DFT results

Crystal  Space group  System  lab value  Theory  Remark  Result
Zr3GeO8  I-42m  +1.6% uniaxial strain along [001]  unstrained Zr3GeO8 (I-42m): volume = 10.91 Å³/atom (diffraction)  rigid-ion Morse (force field)  -  V/N 11.2 Å³/atom
UCoSb  F-43m  -  -  PBEsol  doubtful  mass density 11.49 g cm⁻³
SrPt2Zn3  C2/m  -  -  OFR2  doubtful: it includes the strain energy of another functional's geometry  relative energy vs. the P6/mmm polymorph 28.57 meV per atom
LiLa2FeO6  R-3  +0.75% uniaxial strain along [0001]  -  r2SCAN  not the ground state  largest single-site spin moment (m_max) 2.464 μB; strain energy 0.425 meV per atom; uniaxial stress (+ tensile, − compressive) 1.626 GPa
TaTi2SiC4  P3m1  -  -  MS1  -  density of electronic states g(E) within roughly 0.2 eV on either side of the Fermi level 0.326 states/eV per atom
TiTcNiAl  F-43m  on the lattice of TiTcPtAl  -  r2SCAN  -  density of electronic states g(E) within roughly 0.2 eV on either side of the Fermi level 0.160 states/eV per atom; ⟨v_F⟩ 2.555 10⁵ m/s; Voigt–Reuss–Hill shear modulus 88.56 GPa; VRH-averaged elastic modulus E 220.4 GPa; elastic stiffness constant C11 267.6 GPa; elastic stiffness constant C12 81.56 GPa
SrCaAg2AsP  P-3m1  +1.5% biaxial strain in the (0001) plane  -  N12  -  V/N 22.2 Å³/atom
CdHgZn3Se5  Imm2  +3% biaxial strain in the (001) plane, other dimensions held  -  PBEsol+D3  -  effective mass of electrons 0.04 m_0
Zr3NbGa2C2  P-3m1  -  -  OFR2  doubtful: it includes the strain energy of another functional's geometry  enthalpy of formation -0.78 eV/atom
C3H3BrO2  Cmc21  at 2 GPa  -  vdW-DF-C09  -  direction-averaged hole mass m_h (harmonic mean) 4.103 m_0
TaV2Rh3Ni6  C2/m  +4.5% biaxial strain in the (100) plane  -  HISS  -  density of electronic states g(E) within roughly 0.4 eV on either side of the Fermi level 0.425 states/eV per atom
Pd2NiSn  P4/mmm  -  -  PET-OMat-S (machine-learned potential)  -  enthalpy of formation -0.37 eV/atom
Lu2Cr2C3  C2/m  -0.8% biaxial strain in the (100) plane  -  r2SCAN  -  longest center-to-vertex distance in the Lu coordination polyhedron 2.524 Å; out-of-plane strain ε_⊥ for the (100) orientation 0.839 %
Ca2SnTe3  P-3m1  -  -  PBEsol  -  bulk modulus B_0 42 GPa
Gd3Se2F4  I4/mmm  -  -  r2SCAN  -  enthalpy of formation -3.36 eV/atom
ScIrFeB2  I-4m2  -  -  r2SCAN+SOC  -  calculated E_g 0.00 eV